DFT results

DFT-HSE06 gives Ba2FeTaO6 (P4/mmm) (remark: not the ground state) a largest on-site spin moment of 4.236 μB. DFT (LDA) predicts that Mn2PtAl3 (Pmmm, orthorhombic) (AFM ↑↓↑↓) has a calculated electronic band gap of 0.0 eV. DFT-PBEsol predicts that CuSe (C2/m, monoclinic) has a calculated electronic band gap of 0.0 eV. DFT-PBEsol gives perovskite KTaO3 a compression modulus of 203 GPa. In the lab, it shows a bulk modulus of 230 GPa. evGW0@r2SCAN predicts that Hf2ZrSiC4 (P3m1, trigonal) (P3m1 ordering, 40% unlike pairs) has a calculated electronic band gap of 1.5 eV. MS0 predicts that NaLiHgTe2 (I-4m2, tetragonal) has an electron effective mass of 0.07 m_0. DFT-r2SCAN predicts that ScAlO3 (R-3c, rhombohedral) has a formation enthalpy of -3.5 eV per atom. OFR2 predicts that NpN (Fm-3m, cubic) has an atomic volume of 14 Å^3/atom. r2SCAN+D3(BJ) gives W2MoSe3STe2 (P1) (P1 order with 46% unlike pairs) an atomic volume of 22 Å^3/atom. WC gives AgGaS2 (P3m1, trigonal) a formation enthalpy of -0.4 eV per atom. Experiment gives AgGaS2 (I-42d) a formation enthalpy of -302.8 kJ/mol, or -0.7846 eV/atom (298 K, EMF). BEEF-vdW predicts that AgCo5Al6 (Cmmm, orthorhombic) has a formation enthalpy of -0.4 eV per atom. r2SCAN+D3(BJ) predicts that C18H10Cl2 (P-1, triclinic) (P = 2 GPa) has a lattice parameter a of 3.558 Å, a b-axis length of 8.305 Å, a lattice parameter c of 19.03 Å, a density of 1.778 g/cm3, a mean NN distance of 1.206 Å and a shortest H–neighbor distance in the first coordination shell of 1.079 Å. In the lab, C18H10Cl2 (P-1) shows a = 3.861, b = 8.664, c = 19.686 Å (single crystal, 293 K, single-crystal X-ray diffraction, on the paper's own axes). DFT-HSE06 gives Cr2AlC (R3m, rhombohedral) an atomic volume of 11 Å^3/atom. DFT-HSE06 predicts that Hf2CoIn (P4/mmm) (spins alternating (001) planes) has a calculated electronic band gap of 0.0 eV. BEEF-vdW predicts that AlB2-type CrB2 (ε_biax = +1.5% in the (0001) plane) (remark: doubtful; without LO-TO splitting) has a highest Γ-point phonon frequency of 867 1/cm. DFT-HSE06 predicts that K2NiF4-type Ca2GeO4 (+1.5% uniaxial strain parallel to [110]) has a calculated electronic band gap of 5.0 eV. DFT-HSE06 predicts that MgAl2PbO6 (R3) has a formation enthalpy of -2.4 eV per atom. PET-OMat-S (machine-learned potential) predicts that BaPt (P63/mmc, hexagonal) has an atomic volume of 32 Å^3/atom. As measured, BaPt (P63/mmc) has a volume of 30.01 Å³/atom (293 K, diffraction). DFT-PBEsol gives Ti2PdAg (Fm-3m, cubic) an atomic volume of 16 Å^3/atom. DFT-HSE06 predicts that TiFeN (P4/nmm, tetragonal) (90° spin-spiral state) has a calculated electronic band gap of 0.0 eV. DFT-HSE06 predicts that Ge3SnSe2Te2 (P4mm, tetragonal) has a calculated electronic band gap of 0.6 eV. vdW-DF3-opt2 predicts that MgZnS2 (P-4m2) (+0.75% biaxial strain in the (001) plane) has a calculated electronic band gap of 2.4 eV. DFT-HSE06 gives CrAuPd6 (P4/mmm, tetragonal) (remark: not the ground state) a calculated electronic band gap of 0.0 eV. SCAN predicts that La3B2C2N2 (C2/m, monoclinic) has a DOS within ~0.2 eV of E_F of 0.222 states/eV per atom. PET-MAD-S 1.6 (machine-learned potential) predicts that CsRb2Ag3As2 (R-3m) has a stiffness matrix element C44 of 12.96 GPa, a ν_VRH of 0.308, a v_L (polycrystal) of 2.640 km/s, a polycrystalline transverse sound velocity of 1.390 km/s and a Debye characteristic temperature from elastic data of 147.5 K. DFT (LDA) predicts that Nb3V (Cmcm) (-3% uniaxial strain along [001], other dimensions held) has a DOS within ~0.2 eV of E_F of 1.449 states/eV per atom. DFT-PBEsol gives Sm2ZnSi (P4/mmm, tetragonal) a formation enthalpy of -0.4 eV per atom. MS1 predicts that PtNi3S6 (R3, rhombohedral) (remark: doubtful: it includes the strain energy of another functional's geometry) has a formation enthalpy of -0.2 eV per atom. DFT-HSE06 gives Ca2TaO4 (I4/mmm, tetragonal) (with the lattice vectors of Sr2TaO4) a calculated electronic band gap of 0.0 eV. HSE06+BSE predicts that C6H6Ga2F2O4 (P-1, triclinic) has a binding energy of the first direct exciton of 1.543 eV, an E_opt (first bright exciton) of 3.136 eV and a n_BSE(589 nm) of 1.836. DFT-PBEsol gives RbGeCl3 (Pmn21) a min. optical phonon freq. at Γ (imag. as negative) of -73.08 1/cm. DFT-HSE06 gives ordered Hg0.6Cd0.4Se (R-3m, rhombohedral) (remark: doubtful: it includes the strain energy of another functional's geometry) a formation enthalpy of -0.3 eV per atom.